Simulation summary

NaZnAsO4 (P63) by r2SCAN meta-GGA → linear pressure coefficient of Eg 20.1 meV/GPa, theoretical volume deformation potential of the band gap aV -0.81 eV, theoretical volume deformation potential of the minimum direct band gap -0.81 eV, incompressibility K 40.4 GPa
CaTiF5 (C2/c) by r²SCAN+U → linear pressure coefficient of Eg -8.7 meV/GPa, theoretical volume deformation potential of the band gap aV 0.68 eV, theoretical volume deformation potential of the minimum direct band gap 0.68 eV, d ln M/d ln V 0.05, incompressibility K 77.3 GPa
LaSeS (P21/c) by r2SCAN meta-GGA → linear pressure coefficient of Eg -67.5 meV/GPa, theoretical volume deformation potential of the band gap aV 4.71 eV, theoretical volume deformation potential of the minimum direct band gap 3.34 eV, incompressibility K 69.8 GPa
Na7Al(CO3)2(HCO3)2F4 (P-1) by r2SCAN meta-GGA → linear pressure coefficient of Eg 132 meV/GPa, theoretical volume deformation potential of the band gap aV -6.61 eV, theoretical volume deformation potential of the minimum direct band gap -6.67 eV, incompressibility K 50.1 GPa
calcioaravaipaite (Ca2PbAlF9) by r²SCAN+rVV10 → linear pressure coefficient of Eg 19.6 meV/GPa, theoretical volume deformation potential of the band gap aV -1.35 eV, theoretical volume deformation potential of the minimum direct band gap -1.35 eV, incompressibility K 68.8 GPa
Ruddlesden-Popper Sr2SnO4 (I4/mmm) by r2SCAN meta-GGA → linear pressure coefficient of Eg 73.3 meV/GPa, theoretical volume deformation potential of the band gap aV -9.23 eV, theoretical volume deformation potential of the minimum direct band gap -9.20 eV, incompressibility K 126 GPa [measured: bulk modulus 122 GPa (powder, synchrotron XRD in a diamond anvil cell)]
(C6H8N2)(C6Br2F4) (P-1) by r²SCAN+rVV10 → linear pressure coefficient of Eg -86.8 meV/GPa, theoretical volume deformation potential of the band gap aV 1.11 eV, theoretical volume deformation potential of the minimum direct band gap 0.51 eV, incompressibility K 12.8 GPa
K2Zn2Si8O19 (C2) by r2SCAN meta-GGA → linear pressure coefficient of Eg 50.0 meV/GPa, theoretical volume deformation potential of the band gap aV -2.28 eV, theoretical volume deformation potential of the minimum direct band gap -3.09 eV, incompressibility K 45.6 GPa
CaSnSeS (Pmm2) by r²SCAN+rVV10 → linear pressure coefficient of Eg -106 meV/GPa, theoretical volume deformation potential of the band gap aV 5.15 eV, theoretical volume deformation potential of the minimum direct band gap 7.38 eV, incompressibility K 48.4 GPa
VTe4O12 (P1) by r2SCAN meta-GGA → linear pressure coefficient of Eg 11.0 meV/GPa, theoretical volume deformation potential of the band gap aV -0.62 eV, theoretical volume deformation potential of the minimum direct band gap -0.84 eV, d ln M/d ln V 0.07, incompressibility K 56.9 GPa
RbK5Br6 (C2/m) by r²SCAN+rVV10 → linear pressure coefficient of Eg 167 meV/GPa, theoretical volume deformation potential of the band gap aV -2.88 eV, theoretical volume deformation potential of the minimum direct band gap -2.88 eV, incompressibility K 17.3 GPa
TlCr3S5 (C2/m) by r2SCAN meta-GGA → linear pressure coefficient of Eg -4.8 meV/GPa, theoretical volume deformation potential of the band gap aV 0.27 eV, theoretical volume deformation potential of the minimum direct band gap 1.38 eV, d ln M/d ln V 0.28, incompressibility K 56.3 GPa
NaHg2O2I (P6222) by r2SCAN meta-GGA → linear pressure coefficient of Eg 18.6 meV/GPa, theoretical volume deformation potential of the band gap aV -0.64 eV, theoretical volume deformation potential of the minimum direct band gap 0.97 eV, incompressibility K 34.5 GPa
PbGaO(BO3) (Pnma) by r2SCAN meta-GGA → linear pressure coefficient of Eg -86.8 meV/GPa, theoretical volume deformation potential of the band gap aV 5.78 eV, theoretical volume deformation potential of the minimum direct band gap 5.66 eV, incompressibility K 66.5 GPa
YAsOSe2 (P4/nmm) by r²SCAN+rVV10 → linear pressure coefficient of Eg -17.7 meV/GPa, theoretical volume deformation potential of the band gap aV 1.07 eV, theoretical volume deformation potential of the minimum direct band gap 0.95 eV, incompressibility K 60.5 GPa
Ba2TmCu3O6 (P4/mmm) by r2SCAN meta-GGA (remark: 4f levels left out; 4f moments left out) → linear pressure coefficient of Eg 53.7 meV/GPa, theoretical volume deformation potential of the band gap aV -5.16 eV, theoretical volume deformation potential of the minimum direct band gap -6.60 eV, d ln M/d ln V 0.03, incompressibility K 96.0 GPa